Formula; Space group; Theory; Result; experiment
orthorhombic InI; #63; HSE06; clamped-ion dielectric permittivity ε(∞) 7.53; electronic permittivity = 7.7
monoclinic Na2Ti3O7; #11; r2SCAN0; V/N 12 Å^3/atom; volume = 12.16 Å³/atom (diffraction)
ZnAs; Pbca; HSEsol; calculated Eg (direct) 1.34 eV; -
tetragonal WSi2; I4/mmm; HSEsol; compression modulus 252 GPa; bulk modulus = 222 GPa
Ti4Ni2O; Fd-3m; LAK; ΔHf -1.1 eV per atom; -
cubic Laves phase LuFe2; -; MS2; net magnetic moment μ 1.0 Bohr magnetons per atom; saturation moment per atom = 0.99 μB (4.2 K, saturation magnetization)
cubic Cs2NaBiCl6; #225; r2SCAN+D4; calculated band gap Eg 4.2 eV; optical gap = 3.42 eV (UV-vis absorption)
Cu12Sb4S13; I-43m; r²SCAN; V/N 19 Å^3/atom; volume = 19.00 Å³/atom (295 K, diffraction)
trigonal Mg3Bi2; -; r2SCAN+rVV10; "single-crystal elastic constant C33 80.0 GPa; single-crystal elastic constant C44 16.0 GPa; single-crystal elastic constant C66 18.0 GPa"; -
LaAgSb2; P4/nmm; optB86b-vdW; ΔHf -0.8 eV per atom; -
rock-salt CaO; #225; r2SCAN+rVV10; lattice constant a 4.780 Å; a = 4.799 Å (lime, cubic)
C15 HoIr2; -; r2SCAN0; V/N 17 Å^3/atom; volume = 17.60 Å³/atom (diffraction)